{"formula": "CoFe2Mn2", "sg": "Cm", "xc": "optB88-vdW", "remark": "doubtful", "net moment [μB per atom]": 0.29}
{"formula": "AuKMnS2", "sg": "I-4m2", "xc": "DFT (PBE)", "remark": "not the ground state", "net moment [μB per atom]": 1.00}
{"formula": "CaNiO7P2", "sg": "P-1", "xc": "PBE+U", "net moment [μB per atom]": 0.18}
{"formula": "CaCr2CGe", "sg": "Cmcm", "xc": "DFT (PBE)", "net moment [μB per atom]": 0.00}
{"formula": "VCl3", "case": "sheet", "xc": "r2SCAN meta-GGA", "remark": "not the ground state", "net moment [μB per atom]": 0.00}
{"formula": "Co3Fe2Ni3", "sg": "P-4m2", "case": "-2.4% biaxial strain in (001), no Poisson relaxation", "xc": "DFT (PBE)", "net moment [μB per atom]": 1.46}
{"formula": "HMnO2", "sg": "Pmn21", "xc": "r2SCAN+rVV10", "remark": "not the ground state", "net moment [μB per atom]": 1.00}
{"formula": "CeTe3", "case": "two-dimensional (2D) nanosheet, under an in-plane biaxial strain of -1%", "xc": "DFT (PBE)", "remark": "doubtful", "net moment [μB per atom]": 0.18}
{"formula": "Mn2TiSnO6", "sg": "R3", "xc": "PBE+U", "net moment [μB per atom]": 0.00}
{"formula": "C14 ZrMn2", "sg": "P63/mmc", "xc": "DFT-LDA", "net moment [μB per atom]": 0.00}
{"formula": "AlGaNd2O6", "sg": "R-3", "case": "+3% biaxial strain in (0001), no Poisson relaxation", "xc": "DFT (PBEsol)", "net moment [μB per atom]": 0.60}
{"formula": "Co5Ru", "sg": "Amm2", "case": "+3% biaxial strain in (100), no Poisson relaxation", "xc": "DFT (PBE)", "net moment [μB per atom]": 1.25}
{"formula": "AgNi", "sg": "Pm-3m", "xc": "DFT (PBE)", "net moment [μB per atom]": 0.12}
{"formula": "rock-salt NV", "sg": "Fm-3m", "case": "in the VO lattice", "xc": "DFT (PBEsol)", "net moment [μB per atom]": 0.00}
{"formula": "MnN", "sg": "P63/mmc", "xc": "r2SCAN meta-GGA", "remark": "not the ground state", "net moment [μB per atom]": 1.32}
{"formula": "MnHg2S3", "sg": "I-4m2", "case": "+1% biaxial strain in the (100) plane", "xc": "DFT (PBEsol)", "net moment [μB per atom]": 0.00}
{"formula": "AgCdCoF6", "sg": "P-31c", "xc": "PBE+U", "net moment [μB per atom]": 0.44}
{"formula": "Fe3Ni3Se8", "sg": "C2/m", "case": "-3% equibiaxial strain in (001)", "xc": "optB88-vdW", "net moment [μB per atom]": 0.12}
{"formula": "Cl3In2Mn2N3", "sg": "P-6m2", "case": "in the Y2Mn2N3Cl3 lattice", "xc": "PBE+U", "net moment [μB per atom]": 0.79}
{"formula": "CoAg2Al5", "sg": "P-3m1", "case": "+1.6% uniaxial strain along [0001]", "xc": "DFT (PBE)", "net moment [μB per atom]": 0.08}
{"formula": "BrCoS", "sg": "Pmmn", "xc": "rVV10", "net moment [μB per atom]": 0.02}
{"formula": "RhCo4Ni", "sg": "P3m1", "case": "+0.75% uniaxial strain along [1-100]", "xc": "DFT (PBEsol)", "net moment [μB per atom]": 1.29}
{"formula": "Fe7LaO12", "sg": "Im-3", "xc": "r2SCAN meta-GGA", "net moment [μB per atom]": 0.25}
{"formula": "V2S3O10", "sg": "C2/c", "xc": "r2SCAN meta-GGA", "net moment [μB per atom]": 0.27}
{"formula": "MnSi", "sg": "P213", "case": "in the RhSi lattice", "experiment": "unstrained MnSi (cubic B20, P213): saturation moment per atom = 0.2 μB (single crystal, SQUID magnetometry)", "xc": "DFT (PBE)", "net moment [μB per atom]": 0.95}
{"formula": "EuMnO2", "sg": "R-3m", "case": "+2% biaxial strain in the (0001) plane", "xc": "r2SCAN meta-GGA", "remark": "not the ground state", "net moment [μB per atom]": 2.92}
{"formula": "MnNaSb", "sg": "P4/nmm", "case": "-2% uniaxial strain parallel to [110]", "xc": "DFT (PBEsol)", "net moment [μB per atom]": 0.00}
{"formula": "TaMoCo6", "sg": "P4/mmm", "xc": "DFT-LDA", "remark": "doubtful", "net moment [μB per atom]": 0.00}
{"formula": "CoCu2O3", "sg": "P21/m", "xc": "r2SCAN meta-GGA", "net moment [μB per atom]": 0.00}
{"formula": "Fe2O5Ti", "sg": "Cmc21", "xc": "LAK", "net moment [μB per atom]": 0.00}
{"formula": "CoKO7V2", "sg": "P2/c", "xc": "r2SCAN meta-GGA", "net moment [μB per atom]": 0.00}
{"formula": "KMnNa3O4", "sg": "P-1", "xc": "PBE+U", "net moment [μB per atom]": 0.33}